Simulation summary

## intermetallic Ti$_4$NiAg [P4/mmm], ε$_{biax}$ = +1% in the (110) plane
HSE results
average volume per atom: 15.9 Å³/atom

## intermetallic TaIr$_2$ [Cmmm], ε_[100] = -4.5%, uniaxial
PET-OMat-S (machine-learned potential) results
E$_{strained}$ − E$_{unstrained}$: 29.41 meV atom⁻¹
uniaxial normal stress (compression negative): -13.62 GPa

## Hg$_2$Pb$_4$S$_5$Se [P3m1]
GGA-PBEsol results
remark: doubtful: the gap is so narrow that the bands may be inverted
hole effective mass (harmonic mean over directions): 0.791 mₑ

## intermetallic TaMoCo$_4$Al$_2$ [P4/mmm]
MGGAC results
density of states within about 0.2 eV of the Fermi energy: 0.288 states/eV per atom
near-E$_F$ spin polarization: 94.84 %
largest atomic spin magnetic moment: 1.304 μ_B

## 1T-chromium ditelluride
LDA results
net magnetic moment μ: 0.78 Bohr magnetons per atom
measured: saturation moment per atom 0.7 μB (magnetisation)

## K2Sn2O5 [C2/m]
mBJ results
electron effective mass: 0.50 mₑ

## CsLiInBi [R3m]
PET-OMAD-S (machine-learned potential) results
elastic tensor component C$_{44}$: 10.21 GPa
ν$_H$: 0.242
longitudinal wave velocity of the polycrystalline aggregate: 2.336 km s⁻¹
polycrystalline transverse sound velocity: 1.363 km s⁻¹
Debye temperature derived from elastic moduli: 136.6 K

## Rh (rhodium) [R$\bar{3}$m], 1.5 GPa
MACE-MPA-0 (machine-learned potential) results
average volume per atom: 14.0 Å³/atom
measured: Rh (Fm-3m) at ambient pressure: volume 13.75 Å³/atom (diffraction)

## copper mercury gallium selenide CuHg$_2$GaSe$_4$ [Ama2]
PET-OMat-S (machine-learned potential) results
polycrystalline transverse sound velocity: 1.702 km s⁻¹
Debye temperature derived from elastic moduli: 190.9 K

## C$_6$H$_2$Cl$_2$O$_4$ [P2$_1$/c], ε$_{biax}$ = +2% in the (001) plane, all other strains zero
rVV10 results
calculated electronic band gap: 0.99 eV

## C15 Al$_2$Pu
HSE results
remark: not the ground state
average volume per atom: 20.0 Å³/atom

## intermetallic Mg$_6$Co$_2$Ag [P$\bar{3}$m1]
r²SCAN results
average volume per atom: 17.9 Å³/atom

## PdIn5 [P4/mmm], +0.75% uniaxial strain along [110]
LDA results
density of states within about 0.2 eV of the Fermi energy: 0.365 states/eV per atom
E$_{strained}$ − E$_{unstrained}$: 0.205 meV atom⁻¹
uniaxial normal stress (compression negative): 0.341 GPa

## In$_2$S$_2$Se$_3$ [Cm]
mBEEF results
remark: doubtful: it includes the strain energy of another functional's geometry
formation energy per atom: -0.22 eV per atom

## Y4SnSbS2 [P2/m], -0.8% biaxial strain in the (010) plane
r²SCAN results
unit-cell edge length a: 7.150 Å
lattice constant b: 4.192 Å
c-axis lattice parameter: 7.177 Å
ρ$_{calc}$: 5.406 g/cm3
mean nearest-neighbor separation: 2.892 Å
shortest bond length from S to its first coordination sphere: 2.846 Å

## lead magnesium sulfide PbMgS$_2$ [P3m1], 2 GPa
r²SCAN results
volumetric change: -4.374 %